Calculated properties

According to DFT (PBEsol), Zn3Cd (R-3m) (on the lattice of Zn3In) has a theoretical band gap of 0.00 eV. According to PET-MAD-S 1.6 (machine-learned potential), InGaAl₃Sb₅ (#160) has a frequency of the lowest Γ-point optical mode (negative values denote imaginary frequencies) of 30.83 cm^-1, an orientation-averaged phonon thermal conductivity at 300 K of 17.30 W/(m K), a lattice contribution to the thermal conductivity normal to the c axis at 300 K of 20.29 W/(m K), a lattice contribution to the c-axis thermal conductivity at 300 K of 11.31 W/(m K) and an isotropic average of the lattice thermal conductivity tensor at 300 K in the absence of isotopic disorder of 17.55 W/(m K). At the HSE06+BSE level, Cd₂Si₃GeO₁₀ (#2) shows a n at 589 nm including e–h interaction of 1.927. At the PET-OMAD-S (machine-learned potential) level, SrCuSi (#194) shows a ΔE_f of -0.35 eV/atom. At the DD-RSH-CAM level, CsRbLi₂Se₂ (#99) (at the lattice parameters of CsRbLi₂S₂) shows a theoretical band gap of 4.21 eV. At the MACE-MPA-0 (machine-learned potential) level, Y₃InO (#221) shows a cell volume per atom of 22.4 A^3/atom. According to r2SCAN+D4, Zn2GaPN4 (I-4) (+3% biaxial strain in the (001) plane) has a theoretical band gap of 2.75 eV. At the v2-sregTM level, PtS₂ (#186) (under biaxial strain of +0.8% in the (0001) plane) shows a theoretical band gap of 0.89 eV. Experiment gives unstrained PtS2 (P-3m1) a band gap of 0.7 eV (powder, quoted from Hulliger).